Calculated properties

crystal & space group & case & theory & remark & highest optical phonon frequency at Γ [cm-1] & measured \\
\hline
rhombohedral Sb & - & (10$\bar{1}$0) biaxial strain, ε = -3% & DFT (PBEsol) & without LO-TO splitting & 132 & unstrained Sb (rhombohedral beta-antimony, R-3m): highest zone-centre phonon 150.1 cm⁻¹ (Raman microscopy) \\
Zr4RuCu & Cmmm & -1% biaxial strain in the (100) plane & HSE06 hybrid DFT & without LO-TO splitting & 242 & - \\
La-Cd-Al compound La$_{2}$CdAl$_{7}$ & P4mm & - & HSE06 hybrid DFT & without LO-TO splitting & 393 & - \\
Sc5Co4Ni & P4/mmm & - & SevenNet-l3i5 (machine-learned potential) & without LO-TO splitting & 292 & - \\